{"formula": "MoCr3", "sg": "Cmmm", "case": "+1% uniaxial strain along [010]", "xc": "GGA-PBEsol", "lattice parameter a [Å]": 2.914, "lattice constant b [Å]": 4.195, "c-axis lattice parameter [Å]": 8.081, "crystallographic density D_x [g/cm^3]": 8.470, "mean nearest-neighbour distance [Å]": 2.433, "d_min(Cr–first shell) [Å]": 2.393}
{"formula": "CdTi4P4S", "sg": "#139", "case": "at a pressure of 8 GPa", "xc": "GGA-PBEsol", "lattice parameter a [Å]": 8.350, "c-axis lattice parameter [Å]": 4.885, "crystallographic density D_x [g/cm^3]": 4.483, "mean nearest-neighbour distance [Å]": 2.371, "d_min(S–first shell) [Å]": 2.443, "d_max from S to its first coordination shell [Å]": 2.529}
{"formula": "SiC", "sg": "#58", "xc": "GGA-PBEsol", "lattice parameter a [Å]": 5.093, "lattice constant b [Å]": 5.555, "c-axis lattice parameter [Å]": 3.074, "crystallographic density D_x [g/cm^3]": 3.063, "mean nearest-neighbour distance [Å]": 1.743, "expt.": "SiC (phase not stated): density = 3.22 g/cm³ (298 K)"}
{"formula": "Fe3Co2Ni7", "sg": "#25", "case": "+2.4% (001) biaxial strain", "xc": "GGA-PBEsol", "lattice parameter a [Å]": 3.562, "lattice constant b [Å]": 3.575, "c-axis lattice parameter [Å]": 10.17, "crystallographic density D_x [g/cm^3]": 8.931, "mean nearest-neighbour distance [Å]": 2.449, "d_min(Fe–first shell) [Å]": 2.435}
{"formula": "Pb2ZrTiO6", "sg": "#38", "xc": "GGA-PBEsol", "lattice parameter a [Å]": 4.021, "lattice constant b [Å]": 8.008, "c-axis lattice parameter [Å]": 8.368, "crystallographic density D_x [g/cm^3]": 8.006, "mean nearest-neighbour distance [Å]": 2.039}
{"formula": "C5Si7", "sg": "#156", "case": "at a pressure of 6 GPa", "xc": "GGA-PBEsol", "remark": "doubtful: the k-mesh, or the interpolation on it, may be too coarse", "lattice parameter a [Å]": 3.073, "c-axis lattice parameter [Å]": 16.56, "crystallographic density D_x [g/cm^3]": 3.145, "mean nearest-neighbour distance [Å]": 1.834, "d_min(Si–first shell) [Å]": 1.868, "d_max from Si to its first coordination shell [Å]": 1.897}
{"formula": "SiGe", "sg": "#8", "case": "+3% (001) biaxial strain", "xc": "GGA-PBE", "lattice parameter a [Å]": 17.81, "lattice constant b [Å]": 4.091, "c-axis lattice parameter [Å]": 7.863, "crystallographic density D_x [g/cm^3]": 3.607, "mean nearest-neighbour distance [Å]": 2.436, "d_min(Si–first shell) [Å]": 2.401}
{"formula": "Pt5PdGe2Si", "sg": "Amm2", "case": "+0.8% biaxial strain in the (001) plane", "xc": "GGA-PBEsol", "lattice parameter a [Å]": 3.589, "lattice constant b [Å]": 11.49, "c-axis lattice parameter [Å]": 6.507, "crystallographic density D_x [g/cm^3]": 15.54, "mean nearest-neighbour distance [Å]": 2.481, "d_min(Pd–first shell) [Å]": 2.514}
{"formula": "SnSiGe2", "sg": "#160", "xc": "GGA-PBE", "lattice parameter a [Å]": 4.172, "c-axis lattice parameter [Å]": 20.53, "crystallographic density D_x [g/cm^3]": 4.701, "mean nearest-neighbour distance [Å]": 2.489}
{"formula": "InGaO3", "sg": "I4/mcm", "xc": "GGA-PBE", "lattice parameter a [Å]": 5.545, "c-axis lattice parameter [Å]": 7.335, "crystallographic density D_x [g/cm^3]": 6.850, "mean nearest-neighbour distance [Å]": 2.010, "d_min(O–first shell) [Å]": 1.834, "d_max from O to its first coordination shell [Å]": 2.245}
{"formula": "Pd5CoSn2", "sg": "#25", "case": "at a pressure of 2.5 GPa", "xc": "GGA-PBE", "lattice parameter a [Å]": 4.600, "lattice constant b [Å]": 5.711, "c-axis lattice parameter [Å]": 4.802, "crystallographic density D_x [g/cm^3]": 10.90, "mean nearest-neighbour distance [Å]": 2.755}
{"formula": "HfTiSi2", "sg": "Pmmm", "xc": "GGA-PBE", "lattice parameter a [Å]": 3.771, "lattice constant b [Å]": 3.858, "c-axis lattice parameter [Å]": 4.433, "crystallographic density D_x [g/cm^3]": 7.275, "mean nearest-neighbour distance [Å]": 2.697}
{"formula": "K3V8O17", "sg": "#8", "xc": "PBE+U", "lattice parameter a [Å]": 15.66, "lattice constant b [Å]": 3.921, "c-axis lattice parameter [Å]": 11.98, "lattice parameter β (conventional cell) [°]": 95.00}
{"formula": "KAg2AsO4", "sg": "#121", "xc": "GGA-PBE", "lattice parameter a [Å]": 5.991, "c-axis lattice parameter [Å]": 7.210, "crystallographic density D_x [g/cm^3]": 5.054, "mean nearest-neighbour distance [Å]": 2.051, "d_min(O–first shell) [Å]": 1.738, "d_max from O to its first coordination shell [Å]": 1.738, "expt.": "a = 5.903, c = 7.082 Å (293 K, diffraction)"}
{"formula": "Ge8SSe7", "sg": "Pm", "xc": "rev-vdW-DF2", "lattice parameter a [Å]": 8.734, "lattice constant b [Å]": 3.872, "c-axis lattice parameter [Å]": 11.01, "crystallographic density D_x [g/cm^3]": 5.199, "mean nearest-neighbour distance [Å]": 2.563, "lattice parameter β (conventional cell) [°]": 90.15}
{"formula": "YNiCu", "sg": "#74", "xc": "GGA-PBE", "remark": "doubtful", "lattice parameter a [Å]": 5.123}
{"formula": "Al4P3As", "sg": "R3m", "case": "-3% uniaxial strain along [1-100]", "xc": "GGA-PBE", "lattice parameter a [Å]": 3.855, "c-axis lattice parameter [Å]": 38.72, "crystallographic density D_x [g/cm^3]": 2.703, "mean nearest-neighbour distance [Å]": 2.377, "d_min(P–first shell) [Å]": 2.370, "d_max from P to its first coordination shell [Å]": 2.392}
{"formula": "CoPd3Ni2", "sg": "#38", "case": "+2% (001) biaxial strain", "xc": "GGA-PBEsol", "lattice parameter a [Å]": 4.383, "lattice constant b [Å]": 2.697, "c-axis lattice parameter [Å]": 13.21, "crystallographic density D_x [g/cm^3]": 10.54, "mean nearest-neighbour distance [Å]": 2.521, "d_min(Pd–first shell) [Å]": 2.510}
{"formula": "WC-type NbN", "case": "at a pressure of 6 GPa", "xc": "r²SCAN", "lattice parameter a [Å]": 2.934, "c-axis lattice parameter [Å]": 2.862, "crystallographic density D_x [g/cm^3]": 8.318, "mean nearest-neighbour distance [Å]": 2.218, "d_min(N–first shell) [Å]": 2.218, "d_max from N to its first coordination shell [Å]": 2.218, "expt.": "NbN (WC type, P-6m2) at ambient pressure: a = 2.95 Å (Nb-rich limit of homogeneity range); NbN (hexagonal) at ambient pressure: density = 8.43 g/cm³"}
{"formula": "MgSnO2", "sg": "#129", "xc": "rev-vdW-DF2", "lattice parameter a [Å]": 3.941, "c-axis lattice parameter [Å]": 8.966, "crystallographic density D_x [g/cm^3]": 4.173, "mean nearest-neighbour distance [Å]": 2.125}
{"formula": "TiTa", "sg": "Cmmm", "case": "-2.4% uniaxial strain along [100]", "xc": "GGA-PBE", "lattice parameter a [Å]": 3.198, "lattice constant b [Å]": 4.694, "c-axis lattice parameter [Å]": 4.693, "crystallographic density D_x [g/cm^3]": 10.79, "mean nearest-neighbour distance [Å]": 2.840, "d_min(Ta–first shell) [Å]": 2.840}
{"formula": "Cr3Si-type Nb3Al", "xc": "GGA-PBEsol", "lattice parameter a [Å]": 5.138, "crystallographic density D_x [g/cm^3]": 7.484, "mean nearest-neighbour distance [Å]": 2.645, "d_min(Nb–first shell) [Å]": 2.569, "d_max from Nb to its first coordination shell [Å]": 3.147, "expt.": "a = 5.187 Å (experimental column of Table I), density = 7.3 g/cm³ (A15)"}
{"formula": "CoAgCu", "sg": "#156", "xc": "GGA-PBEsol", "lattice parameter a [Å]": 2.638, "c-axis lattice parameter [Å]": 12.90, "crystallographic density D_x [g/cm^3]": 9.840, "mean nearest-neighbour distance [Å]": 2.530, "d_min(Cu–first shell) [Å]": 2.476, "d_max from Cu to its first coordination shell [Å]": 2.716}
{"formula": "Al7Ga2P3As6", "sg": "#8", "case": "under uniaxial strain of -3% in the [100] direction", "xc": "GGA-PBEsol", "lattice parameter a [Å]": 6.658, "lattice constant b [Å]": 12.02, "c-axis lattice parameter [Å]": 9.756, "crystallographic density D_x [g/cm^3]": 3.704, "mean nearest-neighbour distance [Å]": 2.391, "d_min(As–first shell) [Å]": 2.415}